{"compound": "trigonal Ca3N2", "space_group": "P-3m1", "method": "DFT (r2SCAN)", "calculated energy gap [eV]": 2.23, "measured": "Ca3N2 (α, anti-bixbyite, Ia-3): band gap = 1.55 eV"}
{"compound": "orthorhombic CuCrSnSe4", "space_group": "Imma", "method": "hybrid DFT (HSE06)", "calculated energy gap [eV]": 0.55, "measured": "CuCrSnSe4 (cubic, Fd-3m): band gap = 0.5 eV"}
{"compound": "monoclinic Ca2V3O8", "space_group": "C2/m", "method": "hybrid DFT (HSE06)", "calculated energy gap [eV]": 2.47}
{"compound": "tetragonal Ag2BeSiS4", "space_group": "I-4", "method": "hybrid DFT (HSE06)", "calculated energy gap [eV]": 3.38}
{"compound": "triclinic CeHf3O8", "space_group": "P-1", "method": "DFT (r2SCAN)", "calculated energy gap [eV]": 2.39}
{"compound": "tetragonal Ti5Mn4In", "space_group": "P4/mmm", "method": "DFT (r2SCAN)", "calculated energy gap [eV]": 0.00}
{"compound": "orthorhombic CdGeN2", "space_group": "Pna21", "method": "GW (G0W0 from HSE06)", "calculated energy gap [eV]": 2.71}
{"compound": "tetragonal LiZnPS4", "space_group": "I-4", "method": "hybrid DFT (HSE06)", "calculated energy gap [eV]": 3.85, "measured": "optical gap = 3.38 eV (at an unstated temperature)"}
{"compound": "trigonal Sr2Bi2S5", "space_group": "P-3m1", "method": "rev-vdW-DF2", "calculated energy gap [eV]": 1.00}
{"compound": "TaRu5Si4", "space_group": "P4/mmm", "method": "DFT (r2SCAN)", "calculated energy gap [eV]": 0.00}
{"compound": "β-Li3PO4", "method": "hybrid DFT (HSE06)", "calculated energy gap [eV]": 8.01, "measured": "Li3PO4 (γ, Pnma): band gap = 8.0 eV (single crystal)"}
{"compound": "BaS4O13", "space_group": "C2/c", "method": "DFT (r2SCAN)", "calculated energy gap [eV]": 5.73}